Calculated properties

rhombohedral BiRu2AsO6 (R3, #146) by PBEsol => cell parameter a 5.620 Å, unit cell dimension c 12.65 Å, ρ_calc 8.381 g/cm^3, nearest-neighbor distance averaged over all atoms 2.033 Å, shortest Bi nearest-neighbour distance 2.351 Å, distance from Bi to its farthest first-shell neighbor 2.450 Å
rhombohedral Li8TiO6 (R-3, #148) by PBE => hole effective mass mh* harmonically averaged over directions 1.228 mₑ
MnFePtNi (P4mm) by MACE-MPA-0 (machine-learned potential) => Hill-averaged shear modulus GH 80.40 GPa, Hill-averaged Young's modulus 209.6 GPa
monoclinic ZrS3 (P21/m, #11), -1% biaxial strain in the (001) plane by rVV10 => lowest zone-center optical phonon frequency (negative if imaginary) 75.85 cm^-1
orthorhombic AlBN2 (Pmmn, #59) by rev-vdW-DF2 => volume 9.5 Å³/atom
tetragonal WPO5 (P4/nmm, #129) by vdW-DF-cx (remark: doubtful) => near-Fermi-level density of states (DOS, window half-width ≈ 0.4 eV) 0.369 states/eV per atom
rhombohedral Ge2Si3 (R-3m, #166) by r²SCAN => cell parameter a 3.908 Å, unit cell dimension c 47.83 Å, ρ_calc 3.614 g/cm^3, nearest-neighbor distance averaged over all atoms 2.378 Å
MgAl2O4 (Imma) by SevenNet-0+D3(BJ) (machine-learned potential) => volume 9.4 Å³/atom [experiment: MgAl2O4 (Fd-3m): volume = 9.87 Å³/atom (diffraction)]
trigonal MgCd2ZnO4 (P3m1, #156) by PBE0@PBE => calculated energy band gap 2.14 eV
K2LiCo3F12 (C2/m) by PBE+U => cell parameter a 12.13 Å, b-axis length 7.351 Å, unit cell dimension c 7.103 Å, lattice parameter β (conventional cell) 122.7 degrees
tetragonal TlNaCl2 (P4/mmm, #123) by revPBE => hole effective mass mh* harmonically averaged over directions 1.222 mₑ
hexagonal BaInAs (P63/mmc, #194) by SCAN (remark: doubtful: it includes the strain energy of another functional's geometry) => enthalpy of formation -0.73 eV per atom
tetragonal Pb2HfO4 (I4/mmm, #139), at 4 GPa by PBE => volume 15.4 Å³/atom
orthorhombic RuPtPdNi (Pmmm, #47) by PET-OMat-S (machine-learned potential) => B0 219 GPa
cubic FeMo (Pm-3m, #221) by revPBE => maximum local spin moment 2.198 μB
TaN (P63mc) by PBEsol (remark: doubtful) => Fermi-surface average of vF 3.138 10⁵ m/s